{"compound": "cubic LiMn3Pt4Sn4", "space_group": "P-43m", "method": "r2SCAN+rVV10", "volume per atom [Å^3/atom]": 20}
{"compound": "orthorhombic ordered FeCoSi0.5Ge0.5", "space_group": "Pmn2_1", "method": "r2SCAN", "volume per atom [Å^3/atom]": 12}
{"compound": "rhombohedral Pb4SnS2Se3", "space_group": "R-3m", "method": "r2SCAN", "volume per atom [Å^3/atom]": 28}
{"compound": "orthorhombic BaTaNO2", "space_group": "Imma", "method": "HSE06", "volume per atom [Å^3/atom]": 14}
{"compound": "hexagonal SrAuBi", "space_group": "P-6m2", "method": "PET-OMat-S (machine-learned potential)", "volume per atom [Å^3/atom]": 31, "experiment": "SrAuBi (P63/mmc): volume = 28.80 Å³/atom (diffraction)"}
{"compound": "cubic ZnPbSi", "space_group": "F-43m", "method": "PET-MAD-S 1.6 (machine-learned potential)", "volume per atom [Å^3/atom]": 24}
{"compound": "WRu3Si2", "space_group": "P4/mmm", "method": "r2SCAN", "volume per atom [Å^3/atom]": 13}
{"compound": "tetragonal BeZn3Se4", "space_group": "I-42m", "method": "PET-OMat-S+D3(BJ) (machine-learned potential)", "volume per atom [Å^3/atom]": 21}